{"formula": "Ba2HfO12Sr2Zr3", "sg": "#2", "xc": "r2SCAN", "crystal density [g/cm^3]": 6.338, "mean NN distance [Å]": 2.213, "cell length a [Å]": 5.878, "unit-cell parameter b [Å]": 5.881, "cell length c [Å]": 8.292, "mean bond length at the Hf site for 6-fold coordination [Å]": 2.080}
{"formula": "L21 Au2InLu", "case": "Al_{In}, 25% Al doping", "xc": "PBE", "density of electronic states g(E) within roughly 0.4 eV on either side of the Fermi level [states/eV per atom]": 0.381}
{"formula": "ordered In0.75Ga0.25Te", "sg": "#97", "xc": "PBEsol", "computed bandgap energy [eV]": 0.00}
{"formula": "ordered Cd0.5Zn0.5Se", "sg": "#160", "experimental value": "Cd0.5Zn0.5Se (alloy, F-43m): band gap 2.1 eV (experimental value quoted from Adachi's 2009 compilation)", "xc": "PBE", "computed bandgap energy [eV]": 0.61}
{"formula": "ordered PtIn1.5Al0.5", "sg": "#65", "xc": "LDA", "remark": "doubtful: it includes the strain energy of another functional's geometry", "formation enthalpy [eV/atom]": -0.53}
{"formula": "SeTeZr", "sg": "#156", "case": "2D sheet, 5-layer stack", "xc": "r2SCAN+D3(BJ)", "cleavage energy Ecl [J/m^2]": 0.37}
{"formula": "B12La", "sg": "#225", "case": "N_{B}, 2.08% N doping", "xc": "r2SCAN", "density of electronic states g(E) within roughly 0.4 eV on either side of the Fermi level [states/eV per atom]": 0.093}
{"formula": "WZ InP", "case": "(10-10) surface plane, slab thickness = 10.9 Å", "experimental value": "InP (zincblende, F-43m): electron affinity 4.38 eV", "xc": "HSE06@PBE", "electron affinity χ [eV]": 3.99}
{"formula": "Ca3S2Se", "sg": "#187", "xc": "LDA", "effective mass of electrons [m0]": 0.59}
{"formula": "PtSe8Sn3", "sg": "#164", "case": "neutral V_{Se} (site 3 of 4), 36-site supercell", "xc": "LDA", "computed HOMO-LUMO gap [eV]": 0.000}
{"formula": "ZnTe", "sg": "F-43m", "case": "(110) surface, 6.4 Å film", "experimental value": "ZnTe (F-43m): electron affinity 3.5 eV (300 K)", "xc": "HSE06@PBE", "electron affinity χ [eV]": 3.52}
{"formula": "Al10NbW", "sg": "#149", "case": "neutral Nb_{Al} (site 1 of 5), 36-atom simulation cell, with respect to the elemental phases", "xc": "PET-OMAD-S (machine-learned potential)", "ΔEf [eV]": -0.54}